First-principles data

According to SevenNet-l3i5+D3(BJ) (machine-learned potential), zinc(II) oxide (ZnO) ((0001) biaxial strain, ε = -1.6%) has a frequency of the lowest Γ-point optical mode (negative values denote imaginary frequencies) of 84.77 cm-1.

At the r2SCAN level, Ti2NbN3 [C2/m] (C2/m order with 44% unlike pairs) shows a mean density of states in a window of roughly ±0.4 eV centred on EF of 0.420 states/eV per atom and a total energy minus that of the C2/m configuration in which 50% of pairs are unlike of -8.045 meV/atom.

At the PBEsol+SOC level, CaLa [P4/mmm] shows a calculated electronic band gap of 0.00 eV.

At the rev-vdW-DF2 level, NiFeSSe [Pmm2] ((001) biaxial strain, ε = +2%) shows a volume per atom of 17.6 Å^3/atom.

According to PBE, SnZnLi2Se4 [I-4] ((001) biaxial strain, ε = +1%) has a unit cell dimension a of 6.044 Å, a unit cell dimension c of 11.27 Å, a volumetric mass density of 4.147 g/cm³, a mean nearest-neighbour (NN) spacing of 2.522 Å, a minimum distance from Sn to its nearest neighbors of 2.575 Å and a distance from Sn to its farthest first-shell neighbor of 2.575 Å. In the lab, unstrained SnZnLi2Se4 (monoclinic, Pc) shows a density of 4.362 g/cm³ (calculated from X-ray cell).

According to r2SCAN, Nb2CSi [Pmmn] has a volume per atom of 14.2 Å^3/atom.

According to revTPSS, CoNi [Fd-3m] has a mean density of states in a window of roughly ±0.4 eV centred on EF of 1.093 states/eV per atom, a spin polarization near the Fermi level of -69.19 % and a maximum atom-resolved spin moment of 1.635 μ_B. In the lab, CoNi (alloy, Fm-3m) shows an ordered moment of 1.8 μB (for Co, neutron diffuse scattering).

At the r2SCAN level, Pb2HfTiO6 [P4/mmm] shows a formation energy from the elements of -2.61 eV atom⁻¹.

At the PBEsol level, NiIrRu2Si8 [P2/m] ((001) biaxial strain, ε = +0.5%) shows a volume per atom of 14.5 Å^3/atom.

According to PBE, Pb2Si4C3Ge3 [P3m1] has a mean density of states in a window of roughly ±0.4 eV centred on EF of 0.216 states/eV per atom.

According to SCC-DFTB (tight binding), lonsdaleite silicon has an incompressibility of 98 GPa. Experimentally, Si (diamond, Fd-3m) has a bulk modulus of 98 GPa.

According to SevenNet-l3i5 (machine-learned potential), AlGa2InS6 [R3] has an incompressibility of 74 GPa.